Calculated properties

crystal	space group	case	functional	electronic density of states near the Fermi level (within about 0.2 eV) [states/eV per atom]	⟨v$_F$⟩ [10⁵ m/s]	spin polarisation of the electronic states near the Fermi level [%]	largest on-site spin moment [μB]	E$_{strain}$ [meV/atom]	direction-averaged in-plane stress σ$_{ip}$ (positive for tension) [GPa]	lab value
ScCo2Sn	Fm-3m	+1.5% biaxial strain in the (001) plane	r2SCAN+rVV10	0.476	3.939	12.94	0.912	5.344	3.704	unstrained ScCo2Sn (Fm-3m): ordered moment 0.55 μB (for Co, magnetization at 5 K)